Calculated properties

crystal & space group & case & theory & calculated Eg [eV] & measured \\
\hline
orthorhombic BiSrO2I & Cmcm & -1.5% uniaxial deformation along [100] & HSE06@PBE & 3.80 & - \\
monoclinic Ni3PtGeSi3 & Pm & -1.5% uniaxial deformation along [100] & r2SCAN meta-GGA & 0.00 & - \\
rhombohedral Li2Na2OSe & R-3m & - & r²SCAN+D3(BJ) & 1.84 & - \\
WSeTe & - & 2D sheet, biaxial in-plane strain ε = -1.2% & r2SCAN meta-GGA & 1.52 & - \\
tetragonal Zr3HfO8 & P-4m2 & shear strain of +5.4% between the [110] and [001] directions & HSE06@PBE & 6.18 & - \\
alpha-tin selenide & - & +2.25% uniaxial deformation along [010] & PBE0@PBE & 1.78 & unstrained SnSe (orthorhombic GeS type, Pnma): band gap = 0.9 eV \\
SrRuO3 & Pnma & +1.5% shear strain between [010] and [001] & DFT (PBEsol) & 0.00 & unstrained SrRuO3 (Pnma): band gap = 0 eV (a metal, no gap) \\
orthorhombic cobalt aluminide & Pmm2 & initial structure: Pm & DFT (PBEsol) & 0.00 & CoAl (Pm-3m): band gap = 0 eV (metallic, no gap) \\
NaLaTa2O7 & P4/mmm & - & DFT (PBE) & 2.24 & - \\
PbZrO3 & Pnma & - & HSE06@PBE & 3.81 & - \\
orthorhombic vanadium disilicide & Cmcm & using the TiSi2 cell parameters & WC & 0.00 & unstrained VSi2 (P6222): band gap = 0 eV (a metal, no gap) \\
hexagonal VNb4S8 & P6_3/mmc & - & HSEsol & 0.00 & - \\